Simulation summary

Calculations on Rb$_2$Nd$_2$ZrSe$_6$ [C2/m] with r2SCAN+rVV10 yield a formation energy of -1.88 eV/atom.

Calculations on Ag$_3$CdCl$_6$ [P2$_1$/c] with r2SCAN yield a formation energy of -0.81 eV/atom.

Calculations on Zr4V3Mn5 [Amm2] with r2SCAN yield a formation energy of -0.14 eV/atom.

Calculations on TaNiRhPd [Pmmm] with r2SCAN yield a formation energy of -0.46 eV/atom.

With r2SCAN, we obtain for Sr3O2(SO4) [Cmc21] a formation energy of -2.54 eV/atom.

Calculations on ZnGa$_2$Cl$_6$ [C2/c] with r2SCAN+rVV10 yield a formation energy of -1.28 eV/atom.

Calculations on GeSi$_3$ [P-4m2] with r2SCAN yield a formation energy of 0.01 eV/atom.

With r2SCAN, we obtain for PtRh$_5$Se$_8$ [F-43m] a formation energy of -0.44 eV/atom.

Calculations on Rb$_2$PuCl$_5$ [Pnma] with r2SCAN+U yield a formation energy of -2.41 eV/atom.

With r2SCAN, we obtain for Bi25GaO39 [P1] a formation energy of -1.31 eV/atom.

Calculations on Pb$_2$PtPuO$_6$ [C2/m] with r2SCAN+U yield a formation energy of -1.71 eV/atom.

Calculations on V$_4$InC$_2$P [P-6m2] with r2SCAN yield a formation energy of -0.63 eV/atom.

Calculations on Sr$_2$Pd$_4$Sn$_3$As [P-4m2] with r2SCAN yield a formation energy of -0.74 eV/atom.

In the lab, RhGa3 (P42/mnm) shows a formation enthalpy of -179.6 kJ/mol (powder, high-temperature direct synthesis calorimetry). With r2SCAN, we obtain for RhGa3 [P42/mnm] a formation energy of -0.43 eV/atom.

Calculations on MgSn$_5$Br$_{12}$ [C2/m] with r2SCAN+rVV10 yield a formation energy of -0.93 eV/atom.

With r2SCAN, we obtain for Ni$_8$SnAs$_2$ [P-1] a formation energy of -0.16 eV/atom.

With r2SCAN, we obtain for Y3Mg7 [C2/m] a formation energy of -0.07 eV/atom.

Calculations on Ga$_2$SeS$_2$ [Cc] with r2SCAN yield a formation energy of -0.77 eV/atom.

With r2SCAN+rVV10, we obtain for C$_{20}$H$_{22}$O$_6$ [C2] a formation energy of -0.25 eV/atom.

Calculations on ScNi$_5$Si$_2$ [Immm] with r2SCAN yield a formation energy of -0.57 eV/atom.

Calculations on Zr$_3$MoMn$_8$ [P1] with r2SCAN yield a formation energy of -0.06 eV/atom.

With r2SCAN+U+rVV10, we obtain for Cu5MoCl12 [C2/m] a formation energy of -0.86 eV/atom.

With r2SCAN, we obtain for La$_3$Ge$_3$Si [Imm2] a formation energy of -0.84 eV/atom.

Calculations on Ti2PtSi2 [P4/mbm] with r2SCAN yield a formation energy of -0.94 eV/atom.